Computed values

## tetragonal AlHfMg₂ (P4/mmm)
GGA-PBEsol results
cell volume per atom: 19.3 Å³/atom

## trigonal C₂Lu₃ (P3̄m1)
HSE results
cell volume per atom: 19.6 Å³/atom

## Au2AgCu2Zn2 (C2/m)
PET-OMat-S (machine-learned potential) results
cell volume per atom: 15.1 Å³/atom

## orthorhombic Ag₃Cu₄Pt (Pmm2), biaxial ε∥ = +0.5%, (100) plane
EAM (force field) results
cell volume per atom: 14.4 Å³/atom

## ScB6As7 (R3)
GFN1-xTB (tight binding) results
cell volume per atom: 13.4 Å³/atom

## Zr2RhCo (R-3m)
HSE results
cell volume per atom: 17.3 Å³/atom

## triclinic C₁₈H₁₂N₆NiS₄ (P1̄), pressurized to 2 GPa
rVV10 results
cell volume per atom: 11.3 Å³/atom
experiment: C18H12N6NiS4 (P-1) at ambient pressure: volume = 12.39 Å³/atom (15 K, diffraction)

## WMo2Se6 (P-6m2), +3% biaxial strain in the (0001) plane
HSE06+D3 results
cell volume per atom: 21.8 Å³/atom

## Cd4GeTe5 (R-3m)
GGA-PBEsol results
cell volume per atom: 26.7 Å³/atom

## tetragonal NiPdRh₄Zn₆ (I4/mmm)
MACE-MPA-0 (machine-learned potential) results
cell volume per atom: 13.7 Å³/atom

## InBNP (C2/m)
vdW-DF2 results
cell volume per atom: 17.4 Å³/atom

## tetragonal Ni₄W₃ (I4/mmm)
r²SCAN results
cell volume per atom: 12.8 Å³/atom

## trigonal Mo₃S₂Te₆Ti (P3m1)
rev-vdW-DF2 results
cell volume per atom: 23.7 Å³/atom

## SiI3 (R-3)
r2SCAN+D3(BJ) results
cell volume per atom: 41.7 Å³/atom
experiment: volume = 40.90 Å³/atom (173 K, diffraction)

## MgPd5Cd2 (I4/mmm)
HSE results
cell volume per atom: 16.2 Å³/atom

## cubic Mg₆O₈Ti (Fm3̄m)
TM results
cell volume per atom: 10.0 Å³/atom

## rhombohedral BaCu₂Ir (R3̄m)
HISS results
cell volume per atom: 21.6 Å³/atom

## orthorhombic GaPd₂SbTi₂ (Pmn2₁)
PET-OMat-S (machine-learned potential) results
cell volume per atom: 18.9 Å³/atom

## Al₂MgO₄ spinel, biaxial ε∥ = -0.5%, (110) plane
HSE results
cell volume per atom: 9.4 Å³/atom
experiment: unstrained Al2MgO4 (Fd-3m): volume = 9.45 Å³/atom (diffraction)

## Tl2CdPbS4 (P42/mcm)
GGA-PBEsol results
cell volume per atom: 23.6 Å³/atom

## monoclinic C₂H₆Zn (P2₁/c)
HSE06+D3 results
cell volume per atom: 9.9 Å³/atom
experiment: volume = 10.61 Å³/atom (150 K, diffraction)

## orthorhombic BrI (Cmcm), biaxial ε∥ = -2%, (001) plane
r2SCAN+D3(BJ) results
cell volume per atom: 36.5 Å³/atom

## rhombohedral BeCl₆GeKNa (R3)
HSE results
cell volume per atom: 29.5 Å³/atom

## ZnInPS (R3m)
GGA-PBEsol results
cell volume per atom: 22.5 Å³/atom